Measurements on InN (P63mc) find a volume of 15.39 Å³/atom (diffraction). With SCAN, we obtain for B1 InN an average volume per atom of 13 Å3/atom.
With MACE-MPA-0 (machine-learned potential), we obtain for MoAg in Cmmm (-2% biaxial strain in the (100) plane) a lowest ω_opt(Γ) (< 0 if imaginary) of 93.84 1/cm.
Experimentally, SiC (R3m) has a volume of 10.34 Å³/atom (51-layer polytype, diffraction). With r²SCAN+D4, we obtain for 51R-SiC in R3m an average volume per atom of 10 Å3/atom.
Calculations on Cd4MgZnSe2Te4 in P3m1 with PET-OMAD-S (machine-learned potential) yield a formation enthalpy of -0.5 eV atom⁻¹.
Calculations on Rb2AgSb in Cmcm ((100) in-plane biaxial strain of +0.8%) with PBEsol yield a ΔE vs. the undeformed cell of 0.560 meV/atom and a mean biaxial stress (tension positive) of 0.323 GPa.
Experiment gives CdZnSe2 (alloy, F-43m) a band gap of 2.1 eV (experimental value quoted from Adachi's 2009 compilation). Calculations on CdZnSe2 in P63mc with r2SCAN yield a calculated electronic band gap of 1.2 eV.
Calculations on a freestanding sheet of VSnS2Se2 with LDA yield a near-Fermi-level density of states (DOS, window half-width ≈ 0.2 eV) of 0.553 states/eV per atom, a spin polarisation near the Fermi level of 22.93 % and a largest atomic spin magnetic moment of 0.559 μ_B.
Calculations on GaAl3N4 in Cm (-0.5% biaxial strain in the (001) plane) with PBEsol yield a length of lattice vector a of 11.39 Å, a b lattice parameter of 3.115 Å, a lattice constant c of 5.425 Å, a mass density of 4.040 g/cm3, an average nearest-neighbor distance ⟨d_NN⟩ of 1.893 Å and a shortest Ga nearest-neighbour distance of 1.929 Å.
With r2SCAN, we obtain for Hf3ZrO8 in I-42m a formation enthalpy of -3.7 eV atom⁻¹.
With PBE, we obtain for Heusler LiAg2Sn a K_0 of 60 GPa.
Calculations on CdFeOTe in Cmmm with PBE yield a net magnetization of 0.0 μB per atom.
Calculations on orthorhombic NiGe ((001) in-plane biaxial strain of -0.75%) with PET-OMAD-S (machine-learned potential) yield a ΔE vs. the undeformed cell of 0.903 meV/atom and a mean biaxial stress (tension positive) of -1.467 GPa.
Calculations on HfZrSe4 in R-3m with r²SCAN+rVV10 yield a near-Fermi-level density of states (DOS, window half-width ≈ 0.2 eV) of 0.232 states/eV per atom.
With PBEsol, we obtain for InAlN2 in Cm an average electron effective mass of 0.16 m_0.
In the lab, unstrained CrSi2 (P6422) shows a volume of 12.02 Å³/atom (diffraction). Calculations on CrSi2 in P6422 ((0001) in-plane biaxial strain of -0.75%) with LDA yield an average volume per atom of 11 Å3/atom.
Calculations on InGa2Al2P5 in R3m ((11-20) in-plane biaxial strain of +3%, no out-of-plane cell relaxation) with PBE yield a calculated minimum direct band gap of 0.661 eV.
Calculations on Pb2BiTaO6 in P4/mmm with LAK yield a calculated electronic band gap of 0.0 eV.
With MEAM (force field), we obtain for Mn3Fe5 in Cmm2 (pressurized to 6 GPa) an average volume per atom of 12 Å3/atom.
Calculations on ZrNbN2 in Pmm2 (on the lattice of TaNbN2) with WC yield a near-Fermi-level density of states (DOS, window half-width ≈ 0.2 eV) of 0.467 states/eV per atom and a mean carrier speed at the Fermi energy of 3.697 10⁵ m/s.
Calculations on ZrTiN2 in P-6m2 ((0001) in-plane biaxial strain of +0.75%) with PBEsol (remark: without LO-TO splitting) yield a highest Γ-point phonon frequency of 676 1/cm.
Calculations on Sr3BVO7 in P63mc with PBE+U yield a largest atomic spin magnetic moment of 0.000 μ_B.
Calculations on Hf3Ge3N8 in R3 with PET-OMat-S (machine-learned potential) (remark: without LO-TO splitting) yield a highest Γ-point phonon frequency of 820 1/cm.
With rigid-ion Morse (force field), we obtain for Sn3SiO8 in Cmmm an average volume per atom of 11 Å3/atom.
Calculations on cubic SrZrO3 in Pm-3m with r2SCAN yield a polycrystalline shear wave velocity of 4.315 km/s and an elastic-constant Debye temperature T_D of 587.8 K.
Calculations on a freestanding sheet of InSb3Se6 with HSE06@PBE (remark: doubtful) yield an ionization potential of 5.4 eV.
With PBE, we obtain for a freestanding sheet of Bi2SeTe2 a CBM depth below vacuum of 4.6 eV.
Calculations on AlInGa4As6 in Cm (+2.4% biaxial strain in the (001) plane) with PBEsol yield a lowest ω_opt(Γ) (< 0 if imaginary) of 54.94 1/cm.
Calculations on BeCd2ZnSe4 in Pm ((100) in-plane biaxial strain of -0.75%) with PBE0@PBE yield a calculated minimum direct band gap of 2.498 eV.
Experiment gives Si (P63/mmc) a band gap of 1.2 eV (4-layer polytype, optical transmission). With GW (G₀W₀@PBE), we obtain for hexagonal diamond Si a calculated electronic band gap of 0.9 eV.
In the lab, unstrained PbTiO3 (P4mm) shows a volume of 12.62 Å³/atom (298 K, diffraction). Calculations on tetragonal PbTiO3 ((110) in-plane biaxial strain of -1%) with PBEsol yield an average volume per atom of 12 Å3/atom.
Experiment gives unstrained CdS (wurtzite, P63mc) a band gap of 2.42 eV (at Γ). With HSE06@PBE, we obtain for greenockite (CdS) ((0001) in-plane biaxial strain of -2.4%) a calculated minimum direct band gap of 1.949 eV.
Calculations on NiCu2Al3 in Fmm2 with vdW-DF-C09 yield an average volume per atom of 13 Å3/atom.